Calculated properties

We ran HSE06@PBE on MgZnCl4 [C2/m] and found that its calculated bandgap is 5.86 eV.

We ran r²SCAN on GaAl3PSb3 [Pm] and found that its calculated bandgap is 0.76 eV.

We ran GLLB-SC on a sheet of orthorhombic GeS [Pnma] (1 layer) and found that its calculated bandgap is 2.91 eV. As measured, GeS (Pnma) has a band gap of 1.6 eV (nanostructure, 60 layers, absorption edge).

When a (110) thin film of NaCl (sodium chloride) (t ≈ 8 Å, outermost Na atoms replaced with K) is calculated with HSE06@PBE, the calculated bandgap is 5.58 eV.